Compound, Symmetry, System, experiment, Method, Remark, Result
CuAgSb, P4/nmm, -, -, r²SCAN, -, density ρ 8.784 g/cm³; average nearest-neighbor distance 2.663 angstrom; a 4.109 angstrom; lattice parameter c 6.563 angstrom; mean distance between the copper site and the 9 closest atoms 2.820 angstrom
MgBe2SeS2, Cc, +2.4% uniaxial strain parallel to [001], -, CHGNet 0.3.0+D3(BJ) (machine-learned potential), -, volume per atom 17.3 Å³ per atom
TaNb2Si6, C222, -, -, GGA-PBEsol, -, intrinsic resistivity at 300 K 32.2 μΩ cm
TaMn4Ru, F-43m, -, -, r2SCAN+rVV10, -, enthalpy of formation 0.10 eV/atom
K2PbSe2O8, R-3m, -1.6% (11-20) biaxial strain, -, HSE, -, computed band-gap energy 5.25 eV
LiZrPtGa, F-43m, "+4.5% biaxial strain in the (001) plane, other dimensions held", -, DD-PBE0, -, computed direct band gap 1.728 eV
D03 Fe3Ge, -, -, saturation moment per atom = 1.323 μB (saturation magnetisation), r2SCAN+SOC, -, net spin moment 1.79 μB per atom
LiInS2, P3m1, -, -, GGA-PBEsol, -, enthalpy of formation -0.91 eV/atom
Sc4AsP2Te, Cmmm, -, -, PET-OMat-S (machine-learned potential), -, lowest zone-center optical phonon frequency (negative if imaginary) 101.6 cm⁻¹
CaAuC2, Amm2, -, -, r2SCAN+rVV10, -, mean density of states in a window of roughly ±0.2 eV centred on E_F 0.255 states/eV per atom; average electron speed at the Fermi level 5.260 10⁵ m/s
TiGeO4, Cmmm, at 10 GPa, -, r²SCAN, -, volume per atom 9.6 Å³ per atom
Mg2Lu2Zr, I4/mmm, -, -, PET-OMAD-S (machine-learned potential), -, isotropic shear modulus μ (Hill approximation) 28.48 GPa; VRH Young's modulus 71.20 GPa; elastic modulus C11 88.43 GPa; elastic modulus C12 17.34 GPa; elastic modulus C13 36.61 GPa; elastic modulus C33 68.96 GPa
NbWS4, C2/m, -, -, r2SCAN+rVV10, -, enthalpy of formation -0.97 eV/atom
Al3GaN2AsSb, Pmm2, -, -, WC, -, computed band-gap energy 0.00 eV
Mn2FeAl3, P4/mmm, -, -, PBEsol+SOC, -, mean density of states in a window of roughly ±0.2 eV centred on E_F 0.757 states/eV per atom; maximum spin magnetic moment on a single atom 2.031 Bohr magnetons; maximum absolute local orbital moment 0.031 Bohr magnetons
ZrAs, P6_3/mmc, relaxed from the NiAs structure type, -, HSE03+SOC, doubtful: it includes the strain energy of another functional's geometry, total energy with respect to the P63/mmc structure 73.64 meV per atom